Compound  Symmetry  Case  expt.  Functional  Atomic volume [A^3/atom]
NbWCu2Rh2  No. 44  -  -  PET-OMat-S (machine-learned potential)  14.3
Ag2CuAl2  No. 139  -  -  HSE  15.8
IrRhIn4  No. 123  -  -  r²SCAN  21.3
CdS  No. 186  -  CdS (F-43m): volume = 24.81 Å³/atom (diffraction)  r²SCAN  25.5
BaAuSn  Pmmm  -  -  PET-OMat-S (machine-learned potential)  32.9
La2Au6Al  No. 164  -  -  HISS  21.8
V4Mn  R-3m  -  -  GGA-PBEsol  12.4
Sc6AsN5  No. 157  +1% biaxial strain in the (0001) plane  -  SOGGA  15.3